Computed values

Crystal & Space group & System & Method & Remark & Result & measured \\
\hline
InGe & I$\bar{4}$m2, No. 119 & - & GGA-PBE & - & ΔH$_f$ 0.19 eV atom⁻¹ & - \\
Ga$_2$Al$_2$As$_3$Bi & Pm, No. 6 & - & GGA-PBE & - & lattice parameter a 7.247 Å; b 4.182 Å; cell length c 7.265 Å; theoretical density 5.018 g cm⁻³; mean NN distance 2.522 Å; conventional unit-cell parameter β 109.5 ° & - \\
InMg$_6$LiO$_8$ & P4/mmm, No. 123 & +1.5% biaxial strain in the (110) plane, other dimensions held & LAK & - & calculated band gap 2.95 eV & - \\
Sb8Te3Se9 & Pm & -1% uniaxial strain along [010] & PBE+D3(BJ) & - & lattice parameter a 11.45 Å; b 4.011 Å; cell length c 11.99 Å; theoretical density 6.231 g cm⁻³; mean NN distance 2.724 Å; minimum first-shell coordination distance d$_{min}$ of Te 2.938 Å & - \\
TiO$_2$-B & - & - & GGA-PBE & - & minimum distance from Ti to any other atom 1.774 Å & - \\
ZnMnCs$_2$F$_6$ & P4/mmm, No. 123 & - & PBE+U & - & net magnetic moment μ 0.00 Bohr magnetons per atom & - \\
NbScO$_4$ & P$\bar{4}$m2, No. 115 & - & MACE-MPA-0 (machine-learned potential) & without LO-TO splitting & highest phonon wavenumber at q = 0 (without LO–TO splitting) 613 cm⁻¹ & - \\
ReMo$_3$S$_5$Se$_3$ & Pm, No. 6 & +2% uniaxial strain along [010] & PBE+D3(BJ) & doubtful & density of electronic states g(E) within roughly 0.4 eV on either side of the Fermi level 0.282 states/eV per atom & - \\
IrO2 & P42/mnm & +2% biaxial strain in the (110) plane & r²SCAN & - & density of electronic states g(E) within roughly 0.2 eV on either side of the Fermi level 0.513 states/eV per atom; E$_{strained}$ − E$_{unstrained}$ 18.26 meV atom⁻¹; mean in-plane stress (negative in compression) 13.29 GPa & - \\
LiBiO2 & R-3m & - & SCAN & - & calculated band gap 1.41 eV & - \\
GaTlSeTe & P3m1, No. 156 & -3.6% biaxial strain in the (0001) plane & PBE+D3(BJ) & - & lattice parameter a 3.947 Å; cell length c 16.98 Å; theoretical density 6.968 g cm⁻³; mean NN distance 2.642 Å; out-of-plane strain normal to (0001) 2.389 % & - \\
ZnCaO$_2$ & R3m, No. 160 & - & rigid-ion Morse (force field) & - & average volume per atom 14.9 Å3/atom & - \\
Zn$_4$Ca$_3$P$_4$ & Immm, No. 71 & - & PET-OMAD-S (machine-learned potential) & without LO-TO splitting & highest phonon wavenumber at q = 0 (without LO–TO splitting) 320 cm⁻¹ & - \\
SnCuAg$_2$ & Pmn2$_1$, No. 31 & - & PW91 & - & density of electronic states g(E) within roughly 0.2 eV on either side of the Fermi level 0.256 states/eV per atom & - \\
MnP-type PtGe & Pnma & - & GGA-PBE & - & density of electronic states g(E) within roughly 0.2 eV on either side of the Fermi level 0.268 states/eV per atom & - \\
quartz (SiO$_2$) & P3$_1$21, No. 152 & - & HSE & - & calculated minimum vertical band gap 7.806 eV & SiO2 (P42/mnm): optical gap 8.75 eV (single crystal, 290 K, optical absorption threshold) \\